Formula	Symmetry	System	Method	Remark	Result	experiment
WSnTe8	No. 89	-	optB88-vdW	without LO-TO splitting	highest optical phonon frequency at Γ 151 1/cm	-
gallium phosphate	No. 82	-	PBE	-	crystallographic density Dx 2.921 g/cm3; average nearest-neighbor distance 1.597 Å; cell length a 5.000 Å; lattice constant c 7.491 Å; average distance from the Ga site to its 4 nearest neighbors 1.844 Å	GaPO4 (P3121): density 3570 kg/m³
tetragonal perovskite barium titanate	-	uniaxial [100] strain of -1%	rigid-ion Morse (force field)	doubtful	ΔE vs. the undeformed cell 0.546 meV atom⁻¹; uniaxial normal stress (compression negative) -1.368 GPa	-
zirconium nitride fluoride	No. 216	-	vdW-DF-C09	-	Poisson's ratio (Hill) 0.350; longitudinal sound velocity vl (polycrystalline) 7.195 km s⁻¹; polycrystalline transverse sound velocity 3.459 km s⁻¹; Debye temperature derived from elastic moduli 512.4 K	-
WTi3Zr3N7	No. 8	-	MACE-MPA-0 (machine-learned potential)	without LO-TO splitting	highest optical phonon frequency at Γ 518 1/cm	-
ScGe2SbS5	No. 156	-	GW (G0W0 from PBEsol)	-	calculated bandgap 1.00 eV	-
tungsten trioxide	No. 113	+2% (001) biaxial strain, out-of-plane dimension fixed	PBE	doubtful	hole eff. mass (directional harmonic avg.) 1.889 m0	-
rubidium niobate	No. 99	-	TPSS	-	V/N 17.1 A^3/atom	RbNbO3 (P-1): volume 17.24 Å³/atom (diffraction)